Computed values

Formula & Symmetry & System & Method & Remark & Result & experiment \\
\hline
ReTe2 & P-6m2 & - & rev-vdW-DF2 & - & ρ_calc 9.356 g cm⁻³; average nearest-neighbour interatomic distance 2.703 Å; unit cell dimension a 3.702 Å; c-axis length 26.40 Å; avg. NN distance at the Re site (6 neighbors) 2.703 Å & ReTe2 (orthorhombic, Pbca): density 9.712 g/cm³ (calculated from lattice constants) \\
Hf3Pt2S7Se3 & P3m1 & - & PET-MAD-S 1.6+D3(BJ) (machine-learned potential) & - & min. optical phonon freq. at Γ (imag. as negative) 14.15 1/cm & - \\
CuV3O8 & C2/m & - & r²SCAN & doubtful & unit cell dimension a 8.232 Å; length of lattice vector b 5.544 Å; c-axis length 6.360 Å; ρ_calc 3.949 g cm⁻³; average nearest-neighbour interatomic distance 1.733 Å; conventional unit-cell parameter β 93.72 degrees & - \\
Co3Zn2Ge & P-3m1 & - & RPA@r²SCAN & - & formation energy from the elements -0.1 eV per atom & - \\
SnBiTe3 & R-3 & - & HSE06+D3(BJ) & - & calculated min. direct gap 0.432 eV & - \\
CsHI2 & I4/mcm & uniaxially strained by -0.5% along [100] & r²SCAN & - & direction-averaged hole mass m_h (harmonic mean) 0.967 m_e; strain-induced change in total energy 0.035 meV/atom; tension-positive uniaxial stress -0.053 GPa & - \\
Sn4Si9C & Cm & -0.8% uniaxial strain along [001] & r²SCAN & - & strain-induced change in total energy 0.730 meV/atom; tension-positive uniaxial stress -1.311 GPa & - \\
PbSrPBr & R3m & +1.5% [1-100] uniaxial strain, lateral dimensions fixed & rev-vdW-DF2 & - & direction-averaged hole mass m_h (harmonic mean) 0.737 m_e; strain-induced change in total energy 1.192 meV/atom; tension-positive uniaxial stress 0.892 GPa & - \\
Sb2Se3 & R-3m & at 2 GPa & LDA & - & mean atomic volume 24 Å³/atom & Sb2Se3 (Pnma) at ambient pressure: volume 26.92 Å³/atom (diffraction) \\
LiPd2Zn & Fm-3m & - & HSE06 & - & mean atomic volume 14 Å³/atom & - \\
ZrRuFeSn & F-43m & - & SevenNet-0 (machine-learned potential) & - & bulk elastic modulus 154 GPa & - \\
MoTlOCl4 & C2 & +1% uniaxial strain along [001] & r²SCAN & - & largest on-site spin moment 0.851 Bohr magnetons & - \\
corundum-type In2O3 & R-3c & +2.25% shear strain between [1-100] and [11-20] & PBEsol & doubtful & direction-averaged hole mass m_h (harmonic mean) 1.579 m_e & - \\
CaCu & Pm-3m & - & r²SCAN & - & bulk elastic modulus 42 GPa & - \\
PdIn & Pm-3m & - & MACE-MPA-0 (machine-learned potential) & - & formation energy from the elements -0.5 eV per atom & formation enthalpy -0.6364 eV/atom (powder, 320 K, liquid-tin solution calorimetry) \\
YCoZn4 & F-43m & at p = 10 GPa & optPBE-vdW & doubtful: the gap is so narrow that the bands may be inverted & electron effective mass m* 0.81 m_e & - \\
MgHg2S3 & Cm & Imm2 atomic arrangement & HSE06 & - & calculated VBM–CBM gap 1.6 eV & - \\
Zr3NbAl2C2 & P3m1 & (0001) biaxial strain, ε = +1% & PET-OMat-S (machine-learned potential) & - & mean atomic volume 17 Å³/atom & - \\
VNb3Mo3Al & R3 & - & r²SCAN & - & ρ_calc 8.270 g cm⁻³; average nearest-neighbour interatomic distance 2.572 Å; unit cell dimension a 7.152 Å; c-axis length 8.764 Å; avg. NN distance at the V site (12 neighbors) 2.819 Å & - \\
ordered Sc3Ga0.5Al0.5 & P-6m2 & - & PBEsol & - & mean atomic volume 21 Å³/atom & - \\
HgCd3S4 & R3m & - & PBEsol & - & bulk elastic modulus 61 GPa & - \\
Ga4BNAs4 & Imm2 & - & PET-OMAD-S (machine-learned potential) & - & min. optical phonon freq. at Γ (imag. as negative) -626.4 1/cm & - \\
TaV3Ir2Co4 & Pmn21 & - & SevenNet-0 (machine-learned potential) & - & maximum zone-centre phonon frequency ω_max of the modelled cell 287.6 1/cm & - \\
CdSr2O3 & C2/m & - & MACE-MPA-0 (machine-learned potential) & - & formation energy from the elements -2.3 eV per atom & - \\